## BeFr₂Te₂ [Ibam, No. 72]
r2SCAN meta-GGA results
Eg (r2SCAN, no SOC): 2.49 eV

## C3H9AlO9 [R-3]
r2SCAN meta-GGA results
Eg (r2SCAN, no SOC): 5.72 eV

## CaLi₂H₄ [I4₁/amd, No. 141]
r2SCAN meta-GGA results
Eg (r2SCAN, no SOC): 2.64 eV

## KNa3Cu2As2 [Pm]
r2SCAN meta-GGA results
Eg (r2SCAN, no SOC): 0.82 eV

## CdYRbCl₆ [P3̄1c, No. 163]
r2SCAN meta-GGA results
Eg (r2SCAN, no SOC): 4.93 eV

## NaCuHfSe2S [Cmcm]
r2SCAN meta-GGA results
Eg (r2SCAN, no SOC): 0.69 eV

## C15H13ClNO2PSe [P-1]
r2SCAN meta-GGA results
Eg (r2SCAN, no SOC): 3.09 eV

## AgCaSb [Pnma, No. 62]
r2SCAN meta-GGA results
Eg (r2SCAN, no SOC): 0.18 eV

## GaLaO₃ [P4/mbm, No. 127]
r2SCAN meta-GGA results
Eg (r2SCAN, no SOC): 3.86 eV
observed: GaLaO3 (Pnma): band gap = 4.4 eV

## K2Li2ThO4 [C2/m]
r2SCAN meta-GGA results
Eg (r2SCAN, no SOC): 4.23 eV

## RbSb [P2₁/c, No. 14]
r2SCAN meta-GGA results
Eg (r2SCAN, no SOC): 0.92 eV
observed: RbSb (phase not stated): band gap = 0.88 eV

## InMgTlCl₆ [P3̄1c, No. 163]
r2SCAN meta-GGA results
Eg (r2SCAN, no SOC): 3.67 eV

## TlSbF₆ [R3̄m, No. 166]
r2SCAN meta-GGA results
Eg (r2SCAN, no SOC): 4.92 eV

## ordered K₁.₅Li₀.₅Se [Ibam, No. 72]
r2SCAN meta-GGA results
Eg (r2SCAN, no SOC): 2.59 eV

## Sb2O(SO4)(TeO3) [P-1]
r2SCAN meta-GGA results
Eg (r2SCAN, no SOC): 3.90 eV

## BaB₂Se₄ [I4/m, No. 87]
r2SCAN meta-GGA results
Eg (r2SCAN, no SOC): 2.61 eV